Crystal; Symmetry; Case; Functional; Remark; Volume [Å³/atom]; observed
GaAlB2N4; Cm, No. 8; -; PET-MAD-S 1.6 (machine-learned potential); -; 8.2; -
PdCuIn2; P4/mmm, No. 123; -; r²SCAN; -; 17.1; -
InAl3P3Sb; Pmm2; -1.5% biaxial strain in the (001) plane; PET-OMAD-S (machine-learned potential); -; 23.2; -
KHCl2; I4/mcm, No. 140; -; SevenNet-0 (machine-learned potential); -; 24.1; -
Zn2SnSiSb2P2; P1, No. 1; -; HSE; -; 24.8; -
InAlSe2; I4/mcm, No. 140; -; HSE; -; 25.8; -
MgTiIrGa; F-43m, No. 216; -; GGA-PBEsol; -; 14.7; -
Cd3Zr; P4/mmm, No. 123; -; LDA; -; 19.7; volume 20.99 Å³/atom (diffraction)
TaRh; P4/mmm, No. 123; -; r²SCAN; -; 15.6; -
Li2InAlSe4; I-42m, No. 121; -; PET-MAD-S 1.6 (machine-learned potential); -; 24.5; -
Al5Si; Cmmm, No. 65; -; PET-MAD-S 1.6 (machine-learned potential); -; 15.6; -
Na4LiI5; R-3m, No. 166; -; GGA-PBEsol; -; 31.4; -
ZrAu5P; P4/mmm; -; vdW-DF3-opt2; -; 18.7; -
Ru2GaGe; Fm-3m, No. 225; -; revTPSS; -; 13.4; -
BaSrPt; I4mm, No. 107; -; LDA; -; 33.0; -
PbSn4SeTe4; I4mm, No. 107; under biaxial strain of +1% in the (100) plane; N12; -; 32.1; -
MgTi2Cu3; P4/mmm, No. 123; -; r²SCAN; -; 14.7; -
In2AlGaB2P6; P1; -; PET-OMat-S (machine-learned potential); -; 18.9; -
FeSi2; Fmmm; -; SevenNet-l3i5 (machine-learned potential); -; 11.9; FeSi2 (P4/mmm): volume 12.88 Å³/atom (diffraction)
VCo3; Pm-3m, No. 221; -; SevenNet-0 (machine-learned potential); -; 10.9; VCo3 (P6/mmm): volume 11.21 Å³/atom (diffraction)
BaPtZnAl2; I4mm, No. 107; -; SevenNet-l3i5 (machine-learned potential); -; 22.3; -
ZrTa2Ti3; P4/mmm, No. 123; -; optB86b-vdW; -; 18.1; -
HfZrTa2Ge2; I4mm; +1% uniaxial strain along [110]; HSE; -; 18.5; -
MgMn2Au3; P4/mmm, No. 123; -; r²SCAN; not the ground state; 16.9; -